Calculated properties

Within r²SCAN, tetragonal molybdenum dioxide is found to have a density of states within about 0.2 eV of the Fermi level of 0.200 states/eV per atom and a spin polarisation near the Fermi level of 100 %.
AsF3 (arsenic(III) fluoride) [#33] (at 4.5 GPa) was studied in rVV10, where its calculated smallest direct gap equals 4.868 eV.
In6TeS5 [Cm] was studied in rVV10, where its volume equals 29.3 Å³/atom.
Within PBEsol, Ba2Ca2As2O [#139] is found to have a lattice constant a of 4.664 Å, a lattice constant c of 16.84 Å, a density of 4.721 g/cm³ and a mean distance to the nearest neighbour of 2.710 Å.
AlZnSn [#186] was studied in PBEsol, where its volume equals 20.8 Å³/atom.
Within M06-SX, ScAlN2 [P4/nmm] is found to have a calculated smallest direct gap of 1.604 eV.
MnP-type platinum silicide (+3% biaxial strain in the (100) plane) was studied in mBEEF, where its volume equals 15.1 Å³/atom. Experiment gives unstrained PtSi (Pnma) a volume of 14.79 Å³/atom (diffraction).
Within optPBE-vdW, InSbS4 [P2/m] (-0.5% uniaxial strain along [010]) is found to have a volume of 24.1 Å³/atom.
Within HISS+SOC, MgTlInZnF6 [F-43m] is found to have a volume of 13.9 Å³/atom.
PdNiAgIn2 [#156] (at 12 GPa) was studied in r²SCAN, where its lattice constant a equals 4.242 Å, its lattice constant c equals 5.318 Å, its density equals 10.07 g/cm³, its mean distance to the nearest neighbour equals 2.575 Å, its shortest distance from Ag to its first shell of neighbours equals 2.654 Å and its longest distance from Ag to its first shell of neighbours equals 2.904 Å.
ZrPd2In [Fm-3m] was studied in r²SCAN, where its calculated band gap equals 0.00 eV. As measured, ZrPd2In (Fm-3m) has a band gap of 0 eV (Heusler, a metal, no gap).
Within PBEsol, Cs2SnBrCl3I2 [#42] (+1% biaxial strain in the (100) plane) (remark: without LO-TO splitting) is found to have a highest zone-center phonon of 272 cm-1.
Within r²SCAN, B4N2AsP [#6] is found to have a density of 4.046 g/cm³, a mean distance to the nearest neighbour of 1.694 Å, a lattice constant a of 4.818 Å, a lattice constant b of 2.932 Å, a lattice constant c of 5.146 Å and a β of the conventional cell of 90.02 °.
AuGaS2 [#121] was studied in r2SCAN+D3(BJ), where its highest zone-centre vibration of the computed cell equals 392.2 cm⁻¹.
Co3Al [#225] was studied in LDA+SOC, where its magnetic moment equals 0.91 μB/atom.
η-AuSn4 [#68] (+1.6% uniaxial strain along [001]) was studied in PBEsol, where its volume equals 25.0 Å³/atom. Experimentally, unstrained AuSn4 (Aea2) has a volume of 24.84 Å³/atom (diffraction).
Within SevenNet-0 (machine-learned potential), CaAl2Ga2O7 [#2] is found to have a transverse speed of sound in a polycrystal of 3.312 km/s and an elastic Debye temperature of 465.8 K.
Si5C [#44] was studied in MS-B86bl, where its density of states within about 0.2 eV of the Fermi level equals 0.038 states/eV per atom.
Within PET-OMat-S (machine-learned potential), ordered Cd0.5Hg0.5MnTe2 [#156] (on the lattice of CdHgZn2Te4) is found to have a lowest optical phonon at the zone centre (negative if imaginary) of 19.56 cm⁻¹.
Within PET-OMAD-S (machine-learned potential), RuIr3 [#47] is found to have a bulk modulus of 372 GPa. When Ir0.75Ru0.25 (alloy, Fm-3m) is measured, the bulk modulus is 332 GPa (X-ray diffraction in a diamond anvil cell).
Lu2O2Se (lutetium oxyselenide) [#164] was studied in PBEsol, where its lowest optical phonon at the zone centre (negative if imaginary) equals 101.3 cm⁻¹, its mean lattice thermal conductivity at 300 K equals 14.54 W/(m K), its lattice thermal conductivity across the c axis at 300 K equals 16.55 W/(m K), its lattice thermal conductivity along the c axis at 300 K equals 10.51 W/(m K) and its mean lattice thermal conductivity at 300 K with a single isotope of each element equals 15.03 W/(m K).
Within r²SCAN, BaCa2Ta2O8 [R3m] is found to have a formation energy of -3.13 eV/atom.
Within SCAN, ordered Mg0.75Zn0.25Te [#215] (remark: doubtful: it includes the strain energy of another functional's geometry) is found to have an energy of mixing from ZnTe and MgTe in the F-43m structure of 15.16 meV/atom.
BeCdSeTe [#25] (+1.5% biaxial strain in the (100) plane, other dimensions held) was studied in PBEsol, where its lowest optical phonon at the zone centre (negative if imaginary) equals 65.40 cm⁻¹.